1. Ga<sub>2</sub>Sc<sub>2</sub>YN<sub>5</sub> (I4/mmm): hybrid DFT (HSE06) formation energy per atom -1.1 eV per atom
2. AgAuSc<sub>2</sub> (P4/mmm): MACE-MPA-0 (machine-learned potential) formation energy per atom -0.6 eV per atom
3. CaAgSeI (R-3m): PET-OMat-S+D3(BJ) (machine-learned potential) formation energy per atom -1.3 eV per atom
4. Ag<sub>5</sub>Au (P4/mmm): mBEEF formation energy per atom 0.0 eV per atom
5. PtK<sub>2</sub>Cl<sub>4</sub> (P4/mmm): MS2 (remark: doubtful: it includes the strain energy of another functional's geometry) formation energy per atom -1.4 eV per atom [experiment: formation enthalpy = -1054 kJ/mol (298.15 K, National Bureau of Standards selected thermochemical value)]
6. Ga<sub>2</sub>Ti<sub>6</sub>N (P-3m1): hybrid DFT (HSE06) formation energy per atom -0.7 eV per atom
7. LiLuSTe (P3m1): WC formation energy per atom -1.5 eV per atom
8. Ga<sub>3</sub>InBa<sub>2</sub> (Cm): BEEF-vdW (remark: doubtful: it includes the strain energy of another functional's geometry) formation energy per atom -0.4 eV per atom
9. GaIn<sub>2</sub>Co<sub>6</sub>Sc<sub>3</sub> (C2/m): PET-OMat-S (machine-learned potential) formation energy per atom -0.3 eV per atom
10. BaTi2O5 (C2): DFT (LDA) (remark: doubtful: it includes the strain energy of another functional's geometry) formation energy per atom -3.5 eV per atom
11. LuSeCl (F-43m): DFT (r2SCAN) formation energy per atom -2.1 eV per atom
12. SnNi<sub>5</sub> (C2/m): PET-OMat-S (machine-learned potential) formation energy per atom -0.1 eV per atom
13. Al<sub>2</sub>CuMo<sub>3</sub> (Amm2): hybrid DFT (HSE06) (remark: doubtful: it includes the strain energy of another functional's geometry) formation energy per atom 0.0 eV per atom
14. CdLi<sub>2</sub>GeSe<sub>2</sub>Te<sub>2</sub> (C2): DFT-PBEsol formation energy per atom -0.6 eV per atom
15. AlTi<sub>2</sub>Ru<sub>3</sub> (P-3m1): DFT (r2SCAN) formation energy per atom -0.9 eV per atom
16. AgAuAl2O4 (P-3m1), 2 + 2 superlattice: DFT-PBEsol formation energy per atom -2.0 eV per atom
17. SnMgNa<sub>2</sub>Te<sub>4</sub> (P2/m): DFT-PBEsol formation energy per atom -0.6 eV per atom
18. HfTa2WC4 (Pmm2): r²SCAN+SOC formation energy per atom -0.6 eV per atom
19. NaRbTeCl<sub>6</sub> (P312): PET-MAD-S 1.6 (machine-learned potential) formation energy per atom -1.4 eV per atom
20. CoMnB (Ima2): DFT-PBEsol formation energy per atom -0.4 eV per atom
21. SiGe (Pmma): DFT (r2SCAN) formation energy per atom 0.0 eV per atom
22. monoclinic Pb1 S4 Sr2 Zn1 (P2/m): PET-OMAD-S (machine-learned potential) formation energy per atom -1.3 eV per atom
23. Ir<sub>4</sub>As<sub>4</sub>TeSe<sub>3</sub> (R3): DFT-PBEsol formation energy per atom -0.5 eV per atom
24. WTaPd4 (P4/mmm): PET-OMAD-S (machine-learned potential) formation energy per atom -0.2 eV per atom